First-principles data

At the r²SCAN+rVV10 level, L12 TiPd3 shows a volume of 14.6 Å³/atom. When it is measured, the volume is 13.94 Å³/atom (diffraction).
At the r²SCAN level, CsCl-type MgPd shows a density of 6.91 g/cm³, an energy above competing phases of -78 meV/atom, a cohesive energy of 3.62 eV/atom and a states at Fermi level of 0.40 per eV per atom.